Simulation summary

Compound & Symmetry & Functional & Average volume per atom [Å3/atom] & observed \\
\hline
tetragonal double perovskite Sr$_2$GaSbO$_6$ & - & PBEsol & 12 & - \\
CaTiO$_3$ (calcium titanate) & R-3 & r2SCAN & 12 & CaTiO3 (Pnma): volume = 11.18 Å³/atom (diffraction) \\
cubic cadmium peroxide & - & PET-OMAD-S (machine-learned potential) & 12 & - \\
BaGa$_2$Te$_4$ & Cccm & r2SCAN+D4 & 35 & - \\
BaY2O4 & Fd-3m & LAK & 18 & - \\
NiAl$_4$Sn & P4/mmm & PET-OMat-S (machine-learned potential) & 19 & - \\
ordered Ta$_{0.2}$Nb$_{0.8}$ & I4/mmm & PBEsol & 18 & - \\
In2GaP3 & I-4m2 & PET-OMat-S (machine-learned potential) & 24 & - \\